Computed values

1. BeCu<sub>2</sub>Br<sub>4</sub> in I-42m, No. 121: DSH calculated energy gap 5.40 eV
2. TaVSi4 in Cm: HISS calculated energy gap 0.00 eV
3. In<sub>3</sub>ScAl<sub>2</sub>Sb<sub>6</sub> in Pmm2, No. 25: HSE calculated energy gap 1.11 eV
4. Sc<sub>2</sub>Ru<sub>3</sub>Ga in Cmmm, No. 65, in the unit cell of Sc<sub>2</sub>Ru<sub>3</sub>Sn: HSE calculated energy gap 0.00 eV
5. AgCu5 in P4/mmm: SCAN+rVV10 calculated energy gap 0.00 eV
6. Cu2GeS3 in P31m: HSE calculated energy gap 0.00 eV [expt.: Cu2GeS3 (Cc): band gap = 1.59 eV (exciton photoluminescence)]
7. CaIn2SnO6 in R3: HLE16 calculated energy gap 2.77 eV
8. ordered Cs<sub>0.5</sub>Rb<sub>0.5</sub>I in P-6m2, No. 187: GGA-PBEsol calculated energy gap 3.52 eV
9. M'-LuTaO<sub>4</sub>: r²SCAN calculated energy gap 4.55 eV
10. ScNi4Pb in Cmmm: HSE03 calculated energy gap 0.00 eV
11. TiMo<sub>2</sub>Al<sub>2</sub> in P4/mbm, No. 127: SCAN calculated energy gap 0.00 eV
12. monoclinic SrAl<sub>2</sub>O<sub>4</sub>: r²SCAN+D3(BJ) calculated energy gap 4.99 eV [expt.: band gap = 6.5 eV]